DFT results

Task: estimate the PBEsol result for Tl4NiPtBr8 (I4/mmm, no. 139).
Answer: volume 32.6 Å³/atom

In experiments on PbO2 (P42/mnm), the volume is 13.88 Å³/atom (diffraction).
Task: estimate the r2SCAN result for PbO2 (I4/m, no. 87).
Answer: volume 17.8 Å³/atom

Task: estimate the PET-OMat-S (machine-learned potential) result for Ru5Ir6Co (Immm).
Answer: volume 13.9 Å³/atom

Task: estimate the PET-OMat-S (machine-learned potential) result for CoAu5In2 (Pm, no. 6).
Answer: volume 18.0 Å³/atom

Task: estimate the HSE06 result for La2Ni4Sb2CN (C2/m, no. 12).
Answer: volume 16.4 Å³/atom

Q: What does PET-MAD-S 1.6 (machine-learned potential) give for RbIF (I4/mmm, no. 139)?
A: The volume is 30.3 Å³/atom.

Q: What does PBEsol give for Ir4Co3Ru2 (Imm2, no. 44)?
A: The volume is 12.7 Å³/atom.

Q: What does SevenNet-l3i5 (machine-learned potential) give for Mg4Pb4TeS3Se4 (P1, no. 1)?
A: The volume is 25.2 Å³/atom.

Task: estimate the r2SCAN result for LaPd2Sn2 (C2/m, no. 12).
Answer: volume 23.1 Å³/atom

Q: What does r²SCAN+D3(BJ)-ATM give for Sr2TiRuO6 (Fm-3m, no. 225)?
A: The volume is 11.9 Å³/atom.

Q: What does SevenNet-l3i5+D3(BJ) (machine-learned potential) give for Cu4Cd2Si2Te3S5 (Pm, no. 6)?
A: The volume is 21.7 Å³/atom.

Q: What does SevenNet-l3i5 (machine-learned potential) give for Ti4SiC2S (Amm2, no. 38)?
A: The volume is 12.6 Å³/atom.

Task: estimate the BEEF-vdW result for PtSSe (P-3m1, no. 164) (remark: doubtful: it relaxed to a cell whose proportions differ from the given one's by over 8%).
Answer: volume 23.2 Å³/atom

Q: What does HSE06 give for Ta3NbSn2O12 (P1)?
A: The volume is 13.0 Å³/atom.

Q: What does HSE06+D3 give for MoSSe (Pmmn)?
A: The volume is 18.9 Å³/atom.

Q: What does PET-OMat-S (machine-learned potential) give for Ca4LaSe5 (I4/mmm, no. 139)?
A: The volume is 27.0 Å³/atom.

Task: estimate the r2SCAN result for La4Ga3Tl (Pmm2, no. 25).
Answer: volume 29.4 Å³/atom

Task: estimate the PBEsol result for AgZnCdAlS4 (I-4).
Answer: volume 21.2 Å³/atom

Task: estimate the PET-OMat-S (machine-learned potential) result for Sc4FeAl3 (P4/mmm, no. 123).
Answer: volume 18.4 Å³/atom

Q: What does r2SCAN give for MgPdAu6 (Fmmm, no. 69)?
A: The volume is 17.1 Å³/atom.

Task: estimate the r2SCAN result for HgZn2S2Te (Imm2, no. 44).
Answer: volume 24.2 Å³/atom

Q: What does MACE-MPA-0 (machine-learned potential) give for Ba3SrO4 (Cmmm)?
A: The volume is 20.8 Å³/atom.

Q: What does MACE-MPA-0 (machine-learned potential) give for Zr2Pt2GeSi (R3m, no. 160)?
A: The volume is 19.5 Å³/atom.

Q: What does SevenNet-0 (machine-learned potential) give for YPdAuIn (F-43m, no. 216)?
A: The volume is 20.7 Å³/atom.